Calculated properties

compound, space group, method, result, expt.
TlO, R-3m, r2SCAN+rVV10, volume 16.3 A^3/atom, -
Ba2SiP4, I-42d, r2SCAN+rVV10, magnetization M 0.00 μ_B/atom, -
Li7N2F, P-3m1, r²SCAN, crystallographic density Dx 1.80 g/cc; formation energy ΔEcp relative to the most competing phases 42 meV/atom; cohesive energy per atom 3.10 eV atom⁻¹, -
Li2Ni3VO8, R3m, r²SCAN, magnetization M 0.21 μ_B/atom, -
Hf2NbO6Br, Cmcm, r2SCAN+rVV10, E_form -3.16 eV atom⁻¹, -
BaSr2SnSe4, P4/mmm, r²SCAN, E_form -1.85 eV atom⁻¹, -
LaGdAl4, F-43m, r²SCAN, crystallographic density Dx 5.21 g/cc; formation energy ΔEcp relative to the most competing phases 21 meV/atom; cohesive energy per atom 4.25 eV atom⁻¹; D(EF) 0.44 per eV per atom, -
NbAs, P-6m2, r2SCAN+rVV10, crystallographic density Dx 7.98 g/cc; formation energy ΔEcp relative to the most competing phases 6 meV/atom; cohesive energy per atom 5.73 eV atom⁻¹; D(EF) 0.17 per eV per atom, "NbAs (tetragonal, I41md): density 7.93 g/cm³"
KBiSe2, C2/c, r²SCAN, E_form -0.88 eV atom⁻¹, -
PuVH9, P-6m2, r²SCAN, E_form -0.10 eV atom⁻¹, -
KMnO2, I-42d, PBE, magnetization M 0.00 μ_B/atom, -
rutile chromium dioxide, P42/mnm, r²SCAN, volume 9.4 A^3/atom, volume 9.50 Å³/atom (diffraction)
Pb2GaCl7, Pmn21, r2SCAN+rVV10, position of the strongest infrared absorption line 116 1/cm; IR intensity of the strongest mode 290 km/mol per formula unit; ΣI_IR/V (all modes) 7.12 km/mol per Å³; relative contribution of the strongest band to the total infrared intensity 14 %; maximum phonon frequency ω_max at the Gamma point (no NAC) 384 1/cm, -
cadmium telluride, Pm-3n, r2SCAN+rVV10, calculated band-gap energy 1.15 eV, CdTe (F-43m): band gap 1.56 eV (bulk)
NbFe4Al5, C2/m, PBEsol, E_form -0.37 eV atom⁻¹, -
Cs2CuAs, Cmcm, HSE06, E_form -0.38 eV atom⁻¹, -